DFT results

Task: estimate the r2SCAN+rVV10 result for Ta3NbRh4In2 (Amm2).
Answer: N(E) within ~0.2 eV of E_F 0.713 states/eV per atom

Task: estimate the HSE06 result for Al₂BAs₃ (#156) (+2% biaxial strain in the (0001) plane).
Answer: calculated lowest direct bandgap 1.021 eV

Q: What does TASK give for Rb₃Al₂GaBi₃H₃ (#146) (remark: doubtful)?
A: The harmonic average of the effective mass of holes over crystal directions is 0.148 m_0.

Q: What does GLLB-SC give for MgZnTe₂ (#115) (+1.5% biaxial strain in the (100) plane)?
A: The calculated bandgap is 2.4 eV.

Q: What does r2SCAN give for Nb₂Al (#139) (on the lattice of Nb2In) (remark: without LO-TO splitting)?
A: The highest phonon wavenumber at q = 0 (without LO–TO splitting) is 239 1/cm.

Task: estimate the mBEEF result for In₃GaSe₄ (#63) (on the lattice of In3GaTe4).
Answer: calculated bandgap 1.3 eV

Task: estimate the r2SCAN+SOC result for VMoIrAu (#47).
Answer: ΔE_f -0.1 eV atom⁻¹

Task: estimate the rev-vdW-DF2 result for GeH₃Cl (chlorogermane) (#36) (at 3 GPa).
Answer: atomic volume 13 Å³ per atom

Task: estimate the LDA result for Nb2MoO8 (Cm) (remark: doubtful: it includes the strain energy of another functional's geometry).
Answer: ΔE_f -2.6 eV atom⁻¹

Q: What does PBEsol give for Ba3SnS4 (Pmm2) (remark: doubtful)?
A: The ε_∞ (isotropic average) is 7.094 and the long-wavelength index of refraction (isotropic average) is 2.663.

Task: estimate the PBEsol result for In2NAs (P3m1) (+3% biaxial strain in the (10-10) plane) (remark: doubtful).
Answer: mean Fermi velocity ⟨v_F⟩ 3.614 10⁵ m/s

Task: estimate the PBEsol result for VSe (vanadium monoselenide) (#62).
Answer: atomic volume 15 Å³ per atom
Measurements on VSe (P63/mmc) find a volume of 16.59 Å³/atom (diffraction).

Q: What does PBEsol give for TaZn (P4/mmm)?
A: The intrinsic resistivity at 300 K is 11 uOhm cm.

Task: estimate the HSE06 result for Rb₄Li₂BiSb (#38) (-3% uniaxial strain along [001]).
Answer: calculated bandgap 1.1 eV

Task: estimate the PBEsol result for AlHfTaO6 (P42nm).
Answer: min. optical phonon freq. at Γ (imag. as negative) 51.76 1/cm, ε_∞ (isotropic average) 4.778, long-wavelength index of refraction (isotropic average) 2.186 and optical birefringence (extraordinary minus ordinary) 0.127

Q: What does LDA (VWN) give for MoAg3 (Pmmm)?
A: The N(E) within ~0.2 eV of E_F is 0.724 states/eV per atom.

Task: estimate the HSE06 result for Rb2GeF2Cl4 (I4/mmm) (remark: doubtful).
Answer: harmonic average of the effective mass of holes over crystal directions 1.383 m_0

Q: What does rVV10 give for GeTe (germanium telluride) (#31)?
A: The min. optical phonon freq. at Γ (imag. as negative) is 39.03 1/cm.

Task: estimate the LDA result for BaBi2O4 (C2/m).
Answer: atomic volume 18 Å³ per atom

Task: estimate the r2SCAN result for YC₆ (#166).
Answer: crystal density 3.732 g/cm³, mean nearest-neighbour distance 1.613 angstrom, length of lattice vector a 4.329 angstrom, cell parameter along the c axis 13.24 angstrom and average of the 12 shortest interatomic distances from the Y site 2.637 angstrom

Task: estimate the r2SCAN result for Ga₂Al₂As₃Sb (#35) (+3% uniaxial strain along [010]) (remark: without LO-TO splitting).
Answer: highest phonon wavenumber at q = 0 (without LO–TO splitting) 355 1/cm

Q: What does TASK give for InSbS₃ (#36)?
A: The calculated bandgap is 1.3 eV.

Q: What does HSE06 give for ZrGeO₄ (zirconium germanate) (#119) (on the lattice of ZrSnO4)?
A: The calculated lowest direct bandgap is 4.022 eV.

Task: estimate the HSE06 result for BaSe₂Te (#9) (remark: doubtful: it relaxed to a cell whose proportions differ from the given one's by over 8%).
Answer: bulk modulus B_0 18 GPa